1. Ag2Li2PF in P4mm, at 10 GPa: LDA density of states within about 0.2 eV of the Fermi level 0.341 states/eV per atom
2. NbMo3S4Se4 in P3m1, No. 156, +1.5% (0001) biaxial strain: PBE+D3(BJ) lattice constant a 3.291 Å, lattice constant c 24.57 Å, density 5.946 g/cm³, mean distance to the nearest neighbour 2.481 Å, shortest distance from Nb to its first shell of neighbours 2.567 Å, longest distance from Nb to its first shell of neighbours 2.571 Å
3. c-HfO2: r²SCAN calculated smallest direct gap 4.359 eV; vs expt.: HfO2 (monoclinic, P21/c): smallest direct gap = 5.61 eV (powder, 300 K, diffuse reflectance)
4. SnGe3Si2N8 in Pm, +1.2% biaxial strain in the (001) plane: HSE06@PBE calculated smallest direct gap 3.717 eV
5. cobalt platinum silicide (CoPt3Si4) in Pm, No. 6: PET-OMat-S (machine-learned potential) bulk modulus 181 GPa
6. TiMoCo6 intermetallic in P4/mmm, No. 123: PBEsol energy of formation -0.21 eV/atom
7. famatinite-type Cu3AsSe4: PBE lattice constant a 5.638 Å, lattice constant c 11.19 Å, density 5.427 g/cm³, mean distance to the nearest neighbour 2.421 Å; vs expt.: a = 5.57, c = 10.957 Å (298 K), density = 5.61 g/cm³
8. ZrNbAu2 intermetallic in Amm2, No. 38: PBE energy of formation -0.23 eV/atom
9. Ca2InGe in Fmmm: PBE+D3 energy of formation -0.58 eV/atom
10. tin selenide (SnSe), nanosheet, +1.2% in-plane biaxial strain: HSE06@PBE calculated band gap 1.44 eV
11. gold tantalum niobium sulfide (Au2TaNbS6) in Pmc2_1, No. 26: rev-vdW-DF2 energy of formation -0.71 eV/atom
12. Pt2NCl in P-4m2, No. 115: MACE-MPA-0 (machine-learned potential) (remark: without LO-TO splitting) top optical phonon 481 cm-1
13. tungsten sulfide (WS2), nanosheet, +1% in-plane uniaxial strain perpendicular to the shortest lattice vector: PBEsol electron affinity 3.84 eV
14. cobalt zirconium nickel silicide (CoZr3Ni2Si3) in P3m1, No. 156: PBE volume 16.8 Å³/atom
15. GeSiO4 in Cmmm, No. 65, +3% strain along the [010] axis, no transverse cell relaxation: PBE lowest optical phonon at the zone centre (negative if imaginary) 185.2 cm⁻¹, mean electronic relative permittivity 4.043
16. Cs2SnBr3I3 in Fmm2: PBE lattice constant a 11.61 Å, lattice constant b 11.71 Å, lattice constant c 11.77 Å, density 4.170 g/cm³, mean distance to the nearest neighbour 3.067 Å, shortest distance from Br to its first shell of neighbours 2.666 Å
17. rubidium vanadium oxide (RbVO2) in P4/mmm, No. 123, using the KVO2 cell parameters: PBE density of states within about 0.2 eV of the Fermi level 0.752 states/eV per atom, mean Fermi velocity 2.074 10⁵ m/s, spin polarisation near the Fermi level 99.88 %, largest spin moment on one atom 2.476 μB
18. dysprosium manganese cobalt boride (Dy5Mn4Co15B6) in P6/mmm, No. 191: PBE lattice constant a 5.065 Å, lattice constant c 16.48 Å
19. Cd2SeTe in Ima2: bond-order (force field) energy relative to the R3m order -4.461 meV/atom
20. WPtS2Se2 in P-3m1, No. 164: revPBE (remark: doubtful) density of states within about 0.2 eV of the Fermi level 0.196 states/eV per atom
21. In2TeSe in R3m, No. 160: B3LYP calculated band gap 0.87 eV
22. W4S5Te3 in Cm, No. 8, -3.6% (100) biaxial strain, out-of-plane dimension fixed: MACE-MPA-0+D3(BJ) (machine-learned potential) energy relative to the unstrained cell 37.40 meV/atom, mean in-plane stress, positive in tension -8.765 GPa
23. mercury tin selenide (Hg2SnSe4) in I-4, No. 82: HSEsol calculated smallest direct gap 0.847 eV
24. cobalt palladium germanide (CoPdGe2) in Pmn2_1, No. 31: rSCAN density of states within about 0.2 eV of the Fermi level 0.339 states/eV per atom